Computed values

We ran DFT-PBE on a (11-20)-oriented trigonal SnGe2SeTe2 surface in P3m1, #156 (4.2 Å slab) and found that its mean nearest-neighbor separation is 2.731 Å, its film thickness measured between the outermost atomic centers is 2.161 Å and its minimum interatomic distance is 2.600 Å.
We ran GLLB-SC on a sheet of InGaSeTe in Cm (1 layer) and found that its orientationally averaged effective hole mass (harmonic average) is 0.247 m0.
When an isolated sheet of rhombohedral Sb2SeTe2 in R3m, #160 (1-layer slab) is calculated with r2SCAN+D3(BJ), the orientationally averaged effective hole mass (harmonic average) is 0.275 m0.
We ran DFT (r2SCAN) on a neutral N vacancy in epsilon-Ti2N in P42/mnm (24-atom cell) and found that its average outward relaxation of the first-neighbor shell around the defect is 0.028 Å and its maximum host-atom displacement Δr_max is 0.065 Å.
We ran DFT-PBEsol on the point defect P_As (next to 1 Ga and 3 In) in CuPt-ordered InGaAs2 (1/14 substitution) and found that its lattice constant a is 4.145 Å, its c lattice constant is 20.40 Å, its ⟨dNN⟩ (dopant site, 4-fold coordination) is 2.485 Å and its relative change in volume per atom is -0.808 %.
We ran PBE+D3(BJ) on a (11-20)-oriented wurtzite cadmium(II) telluride surface in P63mc, #186 (6.9 Å slab) and found that its valence band maximum below the vacuum level is 5.45 eV. Experimentally, CdTe (F-43m) has an ionisation energy of 5.7 eV.
When monoclinic Hf3SSe2Te3 in Cm, #8 is calculated with PBE+D3(BJ), the density of electronic states g(E) within roughly 0.2 eV on either side of the Fermi level is 0.198 states/eV per atom.
When a (100)-oriented antiferrodistortive strontium titanium trioxide surface (8.2 Å slab) is calculated with DFT-PBE (remark: doubtful: the cells may differ in a second way, such as a distortion that only some of them made, so their differences needn't come from the stated change), the CBM depth below vacuum is 3.67 eV. Measurements on SrTiO3 (Pm-3m) find an electron affinity of 3.9 eV.
We ran LDA (VWN) on cubic ZnSn3Te4 in Pm-3m, #221 (remark: doubtful) and found that its density of electronic states g(E) within roughly 0.4 eV on either side of the Fermi level is 0.204 states/eV per atom.
We ran DFT-PBEsol on gallium monoarsenide and found that its Voigt–Reuss–Hill shear modulus is 43.21 GPa, its Hill-averaged Young's modulus is 107.3 GPa, its elastic stiffness constant C11 is 109.4 GPa, its elastic stiffness constant C12 is 49.16 GPa, its elastic stiffness constant C44 is 55.00 GPa and its Voigt-Reuss-Hill Poisson ratio ν_VRH is 0.242. In experiments on it, the shear modulus is 46.6 GPa, the Young's modulus is 117 GPa, the C11 is 118.8 GPa (zinc blende), the C12 is 53.72 GPa (β-ZnS type, single crystal, 298 K), the C44 is 59.6 GPa (zincblende) and the Poisson's ratio is 0.24.
When a (010)-oriented orthorhombic GeSiO4 surface in Cmmm, #65 (12.3 Å slab) is calculated with DFT-PBEsol, the CBM depth below vacuum is 5.60 eV.
We ran DFT (LDA) on the point defect Va_Ti^{0} in h-TiAl2 (36-site supercell, μ_Ti at the Ti-rich limit) (remark: doubtful: it includes the strain energy of another functional's geometry) and found that its formation energy E_f is 2.26 eV.
We ran r2SCAN+rVV10 on rock-salt lead monotelluride and found that its calculated bandgap is 1.03 eV. As measured, it has a band gap of 0.31 eV (cubic, 298 K).
When the (11-20) surface of TaSi3C4 in P3m1 (7.9 Å film) is calculated with DFT-PBEsol, the γ_surf is 2.30 J m⁻².
When monoclinic HfTiIr2Si4 in Pm, #6 is calculated with DFT-PBE, the density of electronic states g(E) within roughly 0.4 eV on either side of the Fermi level is 0.500 states/eV per atom.
We ran r2SCAN+D3(BJ) on α-mercury diiodide and found that its atomic volume is 40.9 Å³/atom. Experimentally, it has a volume of 39.46 Å³/atom (diffraction).